In the lab, Cs2CdI4 (P21/m) shows a volume of 48.51 Å³/atom (diffraction).
Q: What does r2SCAN+rVV10 give for Cs2CdI4 (I-42m)?
A: The volume per atom is 46.6 Å^3/atom.

Task: estimate the r²SCAN result for cubic gadolinium disilicide (GdSi2) (Fd-3m).
Answer: volume per atom 17.7 Å^3/atom

Task: estimate the r²SCAN result for orthorhombic NiRhSi2 (Pmn21).
Answer: volume per atom 13.0 Å^3/atom

Q: What does r²SCAN give for tetragonal Na4RhH5 (I4)?
A: The volume per atom is 12.7 Å^3/atom.

When VOF3 (P21/c) is measured, the volume is 13.02 Å³/atom (183 K, diffraction).
Q: What does r2SCAN+D4 give for orthorhombic vanadium oxytrifluoride (VOF3) (Imm2)?
A: The volume per atom is 12.6 Å^3/atom.

Experimentally, BN (F-43m) has a volume of 5.91 Å³/atom (diffraction).
Task: estimate the r2SCAN+rVV10 result for w-boron nitride.
Answer: volume per atom 5.9 Å^3/atom

Task: estimate the r2SCAN+U result for tetragonal CdFeF4 (I41md).
Answer: volume per atom 13.7 Å^3/atom

Task: estimate the r²SCAN result for Mg(IO3)2 (P21).
Answer: volume per atom 14.9 Å^3/atom

Q: What does r2SCAN+U give for cubic Cs2RbVCl6 (Fm-3m)?
A: The volume per atom is 32.8 Å^3/atom.

Task: estimate the r²SCAN result for monoclinic Y8Rh3Si8 (Pm).
Answer: volume per atom 20.6 Å^3/atom

Task: estimate the r2SCAN+U+rVV10 result for Pb3FeAs8O24 (P2/m).
Answer: volume per atom 12.0 Å^3/atom

Q: What does GGA-PBE give for hexagonal Fe6SiP2 (P-62m)?
A: The volume per atom is 11.4 Å^3/atom.